Calculated properties

According to HSE06 hybrid DFT, BaHgSe2 (Pa-3) has a calculated direct gap E_g^dir of 3.21 eV. Experiment gives BaHgSe2 (Pmc21) a band gap of 1.56 eV (optical diffuse reflectance spectroscopy). According to DFT (PBE), Sc3Co2Ge3 (Cmcm) has a magnetic moment of 0.00 μB/atom. According to HSE06 hybrid DFT, Mo2SeI2 (P1) has a calculated direct gap E_g^dir of 1.93 eV. According to r2SCAN meta-GGA, TaCo3 (P63/mmc) has a G-modulus of 98 GPa and a tensile modulus of 261 GPa. At the evGW0 level, K2PdBrF3 (Amm2) shows a calculated band-gap energy of 4.62 eV. At the r2SCAN meta-GGA level, KMnO4 (Pnma) shows a volume of 15.7 Å^3/atom. Experimentally, KMnO4 (Pnma) has a volume of 16.20 Å³/atom (diffraction). At the r²SCAN+rVV10 level, MgSiH2F8 (P-1) (orbitals: F H Mg Si) shows a monolayer VBM Si(p) fraction of 0.0 %, a relative F-s weight at the conduction band edge of the isolated layer of 15 %, a proportion of fluorine p states at the bottom of the conduction band of a free-standing single layer of 4 %, a relative H-s weight at the conduction band edge of the isolated layer of 17 %, a relative Mg-s weight at the conduction band edge of the isolated layer of 35 % and a relative Si-s weight at the conduction band edge of the isolated layer of 10 %. According to r²SCAN+rVV10, KLa2I5 (I4/mcm) has a density of 5.31 g/cm³, an energy relative to competing phases of 48 meV/atom and a cohesive energy of the solid of 3.70 eV per atom. According to HSE06 hybrid DFT, tetragonal K2TeBr6 has a calculated band-gap energy of 2.71 eV. In the lab, K2TeBr6 (P21/c) shows an optical gap of 2.17 eV (optical). According to DFT (PBE), Ce2ScCo6 (P-3m1) (no spin) has a bulk modulus K of 146 GPa. At the r2SCAN meta-GGA level, Zr5Sb3Se (P63/mcm) shows a density of 7.71 g/cm³, a cohesive energy of the solid of 5.25 eV per atom and a density of states at the Fermi energy of 0.61 per eV per atom. At the r²SCAN+rVV10 level, TlPrI6 (P2/m) shows a volume of 44.7 Å^3/atom. At the DFT (PBE) level, LaPdTe (P4/nmm) shows a magnetic moment of 0.00 μB/atom. At the r2SCAN meta-GGA level, KFe3SiO7 (P3) shows a density of 3.85 g/cm³, an energy relative to competing phases of 14 meV/atom and a cohesive energy of the solid of 5.36 eV per atom. According to vdW-DF3-opt2, TaTcO4Cl4 (Amm2) has an energy of exfoliation of 11.6 meV/Å². At the G0W0@r²SCAN level, MgS2O7 (P21) (gap: G0W0, wavelength: 589, thickness: 500) shows a calculated G0W0 band gap used for the scissor correction of the spectrum of 10.10 eV.